DFT results

formula	space group	experimental value	method	B_0 [GPa]
Y3LuSi6N8O6	Cm	-	MACE-MPA-0 (machine-learned potential)	168
Zn6SSe2Te3	P3m1	-	Stillinger-Weber (force field)	83
In2SeS	P-6m2	-	PET-OMat-S+D3(BJ) (machine-learned potential)	31
thallium monoselenide	Pm-3m	TlSe (TlSe type (TlSe I), I4/mcm): bulk modulus 26.8 GPa (polycrystal, 298 K, high-pressure X-ray diffraction)	LDA	61
HfCoSi	F-43m	-	PBEsol	166
FeCoPtNi	Pmmm	-	EAM (force field)	185
WCrO6	P4/mmm	-	revPBE	211
cubic cesium tin tribromide	Pm-3m	-	LDA	30
MnFe2Ni3	C2/m	-	MEAM (force field)	172
hawleyite (cadmium(II) sulfide)	-	CdS (P63mc): bulk modulus 61.5 GPa	r²SCAN	61
ordered KBa1.5Sr1.5	R3m	-	SevenNet-0 (machine-learned potential)	16
ceria (cerium(IV) oxide)	-	bulk modulus 204 GPa (fluorite, 300 K)	PBEsol	193
Ga5P2As2Sb	Cm	-	PET-OMAD-S+D3(BJ) (machine-learned potential)	71
In2Al4PAs5	P3m1	-	PET-OMat-S (machine-learned potential)	71
Al3PAs2	Cc	-	GFN1-xTB (tight binding)	68
RbCuScN2	P-4m2	-	PET-OMat-S (machine-learned potential)	53
SnBiBr	P3m1	-	LDA	35
zinc-blende gallium(III) arsenide	F-43m	bulk modulus 75.5 GPa (300 K, adiabatic)	PET-OMat-S (machine-learned potential)	59
calcium selenate	P6_222	-	MACE-MPA-0 (machine-learned potential)	58
RuCuAl4	P4/mmm	-	PET-OMAD-S (machine-learned potential)	110
CdCu4S5	R3m	-	PET-OMAD-S (machine-learned potential)	83
alpha-quartz silicon dioxide	-	bulk modulus 38 GPa (quartz, 300 K)	CHGNet 0.3.0 (machine-learned potential)	44
ZrSi5C3Ge3	P3m1	-	SevenNet-0 (machine-learned potential)	115
ferroelectric lithium metatantalate	R3c	bulk modulus 126.36 GPa (trigonal, 298 K, adiabatic, Hill average of single-crystal elastic constants)	vdW-DF	117